MgGeSe$_3$ (Pnma, orthorhombic) by DFT (r2SCAN) -> mean atomic volume 21.8 Å^3/atom
Pb2Cd2SnSe5 (P-1), at 2 GPa by DFT (r2SCAN) -> maximum distance from Sn to its first-shell neighbors 3.052 Å, relative change in volume ΔV/V$_0$ -3.230 %
Cs$_2$Te$_3$ (Cmc2$_1$, orthorhombic), +1% uniaxial strain parallel to [100] by AM05 -> computed E$_g$ 0.50 eV
Cu$_4$ZrSnS$_6$ (Cm, monoclinic) by DFT (r2SCAN) -> a 6.672 Å, cell length b 11.34 Å, c-axis lattice parameter 6.639 Å, ρ 4.556 g/cm³, average nearest-neighbor distance ⟨d$_{NN}$⟩ 2.318 Å, conventional unit-cell parameter β 107.7 degrees
C$_{16}$H$_{22}$O$_8$ (P-1, triclinic) by MACE-MPA-0+D3(BJ) (machine-learned potential) -> E$_f$ -0.53 eV per atom
Au1 Ni2 Te6 (P-31m, no. 162) by PET-OMat-S (machine-learned potential) -> mean atomic volume 24.2 Å^3/atom
Cd$_3$Zn$_3$TeS$_3$Se$_2$ (Cm, monoclinic) by GW (G0W0 from r2SCAN) -> computed E$_g$ 1.93 eV
Y$_3$As$_2$ (R-3m, rhombohedral) by DFT-PBEsol -> bulk modulus K 59 GPa
K$_2$SnHfSe$_4$ (P-1, triclinic) by BEEF-vdW (remark: doubtful: it includes the strain energy of another functional's geometry) -> E$_f$ -0.98 eV per atom
Ba4Pt (Pm-3m) by DFT (r2SCAN) -> a 6.375 Å, ρ 4.770 g/cm³, average nearest-neighbor distance ⟨d$_{NN}$⟩ 3.452 Å, minimum first-shell distance around Pt 3.188 Å, maximum distance from Pt to its first-shell neighbors 3.188 Å
B2 RuGa (Pm-3m) by DFT-PBEsol (remark: without LO-TO splitting) -> highest optical phonon frequency at Γ 223 1/cm
Zn4Si3GeO12 (P-1), at 2.5 GPa by DSH -> computed E$_g$ 6.61 eV
AlIn3Br12 (C2), +1.6% biaxial strain in the (100) plane by HSE06+D3 -> computed E$_g$ 3.81 eV
Ru$_4$Co$_5$ (I4/mmm, tetragonal) by r2SCAN+rVV10 -> density of electronic states g(E) within roughly 0.2 eV on either side of the Fermi level 0.886 states/eV per atom, degree of spin polarisation around E$_F$ -18.91 %, largest single-site spin moment (m$_{max}$) 1.971 μ_B
ordered FeSn$_{0.5}$Si$_{0.5}$ (P4/mmm, tetragonal) by PBEsol+DMFT -> computed E$_g$ 0.00 eV
YVSe$_4$ (I4$_1$/a, tetragonal) by TASK -> orientationally averaged effective hole mass (harmonic average) 1.346 m_e
SrRhNiBiSb (P4/nmm) by DFT (r2SCAN) -> E$_f$ -0.57 eV per atom
V$_5$S$_4$ (I4/m, tetragonal), +2.4% biaxial (100) strain at constant perpendicular cell length by TASK -> computed E$_g$ 0.00 eV
WCo3CuAl3 (P4mm) by MACE-MPA-0 (machine-learned potential) -> mean atomic volume 12.7 Å^3/atom
ScIn2AlN4 (P4/mmm) by SevenNet-l3i5 (machine-learned potential) -> elastic stiffness constant C$_{44}$ 101.6 GPa, VRH Poisson's ratio 0.279, isotropic aggregate V$_P$ 7.084 km s⁻¹, polycrystalline transverse sound velocity 3.924 km s⁻¹, elastic Debye temperature θ$_D$ 572.2 K
W$_3$Pt$_2$Ni (P4/mmm, tetragonal) by DFT (r2SCAN) -> E$_f$ -0.09 eV per atom
Ru$_2$Co$_3$PtAl$_6$ (P4/mmm, tetragonal) by hybrid DFT (HSE06) -> net magnetization 0.25 μB/atom
V$_3$Sb$_2$ (R-3m, rhombohedral) by DFT (LDA) -> computed E$_g$ 0.00 eV [measured: band gap = 0 eV (a metal, no gap)]
TaPd$_6$Al (P4/mmm, tetragonal) by HSE12s -> density of electronic states g(E) within roughly 0.2 eV on either side of the Fermi level 0.128 states/eV per atom
Zn$_3$Ga$_2$Se$_6$ (R3, rhombohedral), -1% (10-10) biaxial strain by hybrid DFT (HSE06) -> computed E$_g$ (direct) 2.250 eV
MoMnAs (P-43m, cubic), +1.5% uniaxial deformation along [110], cell otherwise fixed by DFT (r2SCAN) -> average nearest-neighbor distance ⟨d$_{NN}$⟩ 2.441 Å, minimum first-shell distance around Mn 2.374 Å, maximum distance from Mn to its first-shell neighbors 2.566 Å
Ce$_2$Co$_2$TiGeH$_2$ (P4mm, tetragonal) by DFT-PBEsol -> mean atomic volume 14.4 Å^3/atom
urea phase IV (CH$_4$N$_2$O), external pressure of 2 GPa by PBEsol+D3(BJ) -> min. optical phonon freq. at Γ (imag. as negative) 102.1 1/cm
Ag$_3$NbO$_4$ (I-42m, tetragonal) by PET-OMat-S (machine-learned potential) -> mean atomic volume 17.0 Å^3/atom
Sc$_2$RePt$_3$Si$_4$ (P-4m2, tetragonal) by WC -> mean atomic volume 16.2 Å^3/atom
Au$_2$Cu$_3$NiIn$_2$ (Amm2, orthorhombic) by MS-B86bl -> computed E$_g$ 0.00 eV
KU$_2$Se$_6$ (Immm, orthorhombic) by MACE-MPA-0 (machine-learned potential) -> E$_f$ -1.07 eV per atom